Computed values

| compound | symmetry | system | theory | remark | highest optical phonon frequency at Γ [1/cm] | experiment |
|---|---|---|---|---|---|---|
| cubic AcSCl | F-43m | +0.5% biaxial strain parallel to (111) | hybrid DFT (HSE06) | without LO-TO splitting | 220 | - |
| trigonal BaSeWO$_6$ | P3 | - | DFT (r2SCAN) | without LO-TO splitting | 968 | - |
| triclinic Sr$_3$Ra$_3$S$_2$O$_4$ | P-1 | - | DFT-PBEsol | without LO-TO splitting | 363 | - |
| HP3-SiS$_2$ | - | ε$_{biax}$ = +1.6% in the (001) plane, all other strains zero | PET-OMat-S (machine-learned potential) | without LO-TO splitting | 521 | unstrained SiS2 (bulk chain structure of edge-sharing tetrahedra, Ibam): highest zone-centre phonon 630 cm⁻¹ (Raman) |
| trigonal TiNb$_2$SiC$_4$ | P3m1 | - | DFT-PBEsol | without LO-TO splitting | 703 | - |
| Ca2CuPtN | P4/mmm | - | DFT (r2SCAN) | without LO-TO splitting | 710 | - |
| ReNi2 | Cmcm | - | hybrid DFT (HSE06) | without LO-TO splitting | 283 | - |
| tetragonal CuZn$_4$ | I4/mmm | constrained to the Pt$_4$Cu lattice | MACE-MPA-0 (machine-learned potential) | without LO-TO splitting | 146 | - |
| tetragonal ordered CuGa$_{0.5}$Al$_{0.5}$S$_2$ | I-42m | - | PET-OMAD-S (machine-learned potential) | without LO-TO splitting | 440 | - |
| In2Mg | I4/mcm | - | SevenNet-l3i5 (machine-learned potential) | without LO-TO splitting | 251 | - |
| tetragonal NiK$_2$Cl$_4$ | P4/mmm | - | DFT (LDA) | without LO-TO splitting | 388 | - |
| MgHg4SeTe4 | Imm2 | at 1 GPa | GAM | without LO-TO splitting | 238 | - |
| rhombohedral ZrLi$_2$Cl$_6$ | R-3 | - | rev-vdW-DF2 | without LO-TO splitting | 349 | - |
| Hg4SSe2Te | Amm2 | - | DFT (r2SCAN) | without LO-TO splitting | 228 | - |
| cubic MgSr$_2$Ba | Fm-3m | - | hybrid DFT (HSE06) | without LO-TO splitting | 111 | - |
| hexagonal ZrScN | P-6m2 | +1.5% biaxial strain parallel to (11-20) | hybrid DFT (HSE06) | without LO-TO splitting | 549 | - |
| tetragonal PdAgTi$_4$Zr$_6$ | I4/mmm | - | DFT-PBEsol | without LO-TO splitting | 235 | - |
| HfTiMoNi | P4mm | - | DFT-PBEsol | without LO-TO splitting | 281 | - |
| OF2 | I41/amd | at 0.5 GPa | r²SCAN+D3(BJ) | without LO-TO splitting | 1017 | - |
| trigonal ordered In$_{0.5}$Al$_{0.5}$P$_{0.5}$As$_{0.5}$ | P3m1 | - | DFT (r2SCAN) | without LO-TO splitting | 413 | - |
| trigonal Sn$_3$TiSSe$_7$ | P3m1 | - | PET-OMat-S+D3(BJ) (machine-learned potential) | without LO-TO splitting | 314 | - |
| monoclinic ordered AuAlSe$_{1.5}$Te$_{0.5}$ | C2 | 6 GPa | DFT-PBEsol | without LO-TO splitting | 385 | - |
| cubic Sn$_2$Ag | Fm-3m | +1.6% biaxial strain parallel to (111) | PBEsol+D3(BJ) | without LO-TO splitting | 139 | - |
| tetragonal Ga$_2$CaSiN$_4$ | I-42m | 3 GPa | r²SCAN+D3(BJ) | without LO-TO splitting | 867 | - |
| orthorhombic NiIr$_2$La$_2$ | Immm | +3% biaxial strain parallel to (001) | hybrid DFT (HSE06) | without LO-TO splitting | 206 | - |
| orthorhombic SbF$_3$ | Ama2 | - | r²SCAN+D3(BJ) | without LO-TO splitting | 576 | - |
| orthorhombic ordered SrSe$_{0.8}$Te$_{0.2}$ | Immm | - | DFT-PBEsol | without LO-TO splitting | 174 | - |
| tetragonal PtAuSrSi$_2$ | I-4m2 | - | PET-OMAD-S (machine-learned potential) | without LO-TO splitting | 348 | - |
| orthorhombic ordered Mg$_{0.6}$Hg$_{0.4}$O | Immm | - | PET-OMAD-S (machine-learned potential) | without LO-TO splitting | 569 | - |
| rhombohedral Ge$_3$Si$_{11}$ | R3m | [1-100] axis strained by +2.4%, remaining dimensions unchanged | DFT-PBEsol | without LO-TO splitting | 485 | - |
| HgMoN2 | P6_3mc, hexagonal | - | DFT-PBEsol | without LO-TO splitting | 705 | - |
| hexagonal Ni$_3$Ir$_3$Ge$_2$Si | P-62m | - | DFT-PBEsol | without LO-TO splitting | 393 | - |